Crystal  Symmetry  Case  experiment  Functional  Remark  Result
cubic SiTi  Fm-3m  (001) biaxial strain, ε_∥ = -1.5%, ε_⊥ = 0  -  PBE  doubtful  strain energy 8.575 meV/atom
tetragonal LaCuOSe (lanthanum copper oxyselenide)  P4/nmm  (110)-plane biaxial strain: -1%  unstrained LaCuOSe (P4/nmm): volume = 18.19 Å³/atom (diffraction)  MACE-MPA-0 (machine-learned potential)  -  average volume per atom 18.2 Å^3/atom
AgInAsCl  I212121  -1.5% biaxial strain in the (001) plane  -  SevenNet-0+D3(BJ) (machine-learned potential)  doubtful: it relaxed to a cell whose proportions differ from the given one's by over 8%  average volume per atom 27.5 Å^3/atom
cubic TiCr3N4  Pm-3m  -  -  AM05  -  average volume per atom 8.7 Å^3/atom